Calculated properties

Formula  Space group  System  Theory  Result  experiment
tetragonal Hf$_4$N$_3$  I4/mmm, tetragonal  ε$_{biax}$ = +0.5% in the (001) plane  r2SCAN  lattice parameter along the a axis 4.538 Å; c 9.057 Å; ρ 13.46 g/cm³; average nearest-neighbor distance 2.227 Å; min. Hf–1NN distance 2.176 Å; longest Hf–neighbour distance in the first coordination sphere 2.271 Å  -
3R-silver indium oxide  -  ε$_{biax}$ = +0.5% in the (0001) plane  PBEsol  lattice parameter along the a axis 3.295 Å; c 18.77 Å; ρ 7.189 g/cm³; average nearest-neighbor distance 2.092 Å; min. O–1NN distance 2.062 Å; longest O–neighbour distance in the first coordination sphere 2.181 Å  unstrained AgInO2 (3-layer polytype, R-3m): a = 3.276, c = 18.875 Å (powder X-ray diffraction)
Li2Ag3FeF8  R-3m  -  PBE+U  lattice parameter along the a axis 6.030 Å; c 18.37 Å  -
monoclinic CdZnCl$_2$Br$_2$  Cm, monoclinic  -  r2SCAN+D3(BJ)  lattice parameter along the a axis 12.38 Å; lattice constant b 3.773 Å; c 6.559 Å; ρ 4.530 g/cm³; average nearest-neighbor distance 2.552 Å; conventional-cell β 102.3 deg  -
hexagonal TaWSe$_4$  P-6m2, hexagonal  -  rev-vdW-DF2  lattice parameter along the a axis 3.383 Å; c 12.88 Å; ρ 8.855 g/cm³; average nearest-neighbor distance 2.576 Å  W0.50Ta0.50Se2 (alloy, CdCl2 type, R-3m): density 8.999 g/cm³ (powder, X-ray density)
WMo  Cmmm  +0.75% biaxial strain in the (010) plane  PBE  lattice parameter along the a axis 3.191 Å; lattice constant b 4.457 Å; c 4.520 Å; ρ 14.46 g/cm³; average nearest-neighbor distance 2.741 Å; min. W–1NN distance 2.741 Å  -
LiNbO3-type TiFeO$_3$  -  ε$_{biax}$ = +0.5% in the (0001) plane  PBE  lattice parameter along the a axis 5.140 Å; c 13.75 Å; ρ 4.804 g/cm³; average nearest-neighbor distance 1.942 Å; min. Ti–1NN distance 1.912 Å; longest Ti–neighbour distance in the first coordination sphere 2.129 Å  unstrained TiFeO3 (LiNbO3-type, R3c): a = 5.124, c = 13.747 Å (hexagonal setting, synchrotron powder XRD); unstrained TiFeO3 (wangdaodeite (LiNbO3 type), R3c): density 4.9 g/cm³
trigonal Al$_6$As$_5$Sb  P3m1, trigonal  ε$_{biax}$ = +1% in the (0001) plane  PBE  lattice parameter along the a axis 4.152 Å; c 20.07 Å; ρ 3.647 g/cm³; average nearest-neighbor distance 2.499 Å; min. As–1NN distance 2.482 Å; longest As–neighbour distance in the first coordination sphere 2.523 Å  -